First-principles data

[PBEsol] Pt4Ge3Si3 [Pm]: V/N = 17 Å3/atom
[PBEsol] Se [Pm-3m]: V/N = 22 Å3/atom; vs observed: Se (P21/c): volume = 30.13 Å³/atom (diffraction)
[r2SCAN] hcp Zn [P63/mmc]: V/N = 14 Å3/atom; vs observed: volume = 15.21 Å³/atom (diffraction)
[r2SCAN] NbVSe5 [Pmn21]: V/N = 27 Å3/atom
[SevenNet-l3i5 (machine-learned potential)] Sc3InN4 [Fmmm]: V/N = 12 Å3/atom
[PBEsol] TaSi2 [I4/mmm]: V/N = 14 Å3/atom; vs observed: TaSi2 (P6422): volume = 14.47 Å³/atom (diffraction)
[PBEsol] B2 CoFe: V/N = 11 Å3/atom; vs observed: volume = 11.66 Å³/atom (diffraction)
[PET-OMat-S (machine-learned potential)] Ga2SeS [Pmn21], under 2 GPa: V/N = 22 Å3/atom
[PBEsol] Cr2Tl [I4/mmm], +1.5% (001) biaxial strain: V/N = 15 Å3/atom
[PET-OMat-S (machine-learned potential)] Sn2SiGe3 [Imm2], -1% biaxial strain in the (001) plane: V/N = 27 Å3/atom
[PBEsol] Ba2CaB2O6 [C2/m], -1% biaxial strain in the (001) plane: V/N = 14 Å3/atom; vs observed: unstrained Ba2CaB2O6 (C2/m): volume = 13.76 Å³/atom (diffraction)
[MACE-MPA-0 (machine-learned potential)] Au2Ag2SnSb [Pmm2]: V/N = 24 Å3/atom
[MACE-MPA-0 (machine-learned potential)] InGaTe2 [I222], +1.6% (001) biaxial strain: V/N = 32 Å3/atom
[MACE-MPA-0 (machine-learned potential)] AgCuAl [Imm2], under 1.5 GPa (remark: doubtful): V/N = 15 Å3/atom
[PET-OMat-S (machine-learned potential)] R-Nb2O5 [C2/m], +2% uniaxial strain along [100]: V/N = 15 Å3/atom; vs observed: unstrained Nb2O5 (C2/m): volume = 14.64 Å³/atom (diffraction)
[PBE] Cu5Al3 [P-6m2]: V/N = 14 Å3/atom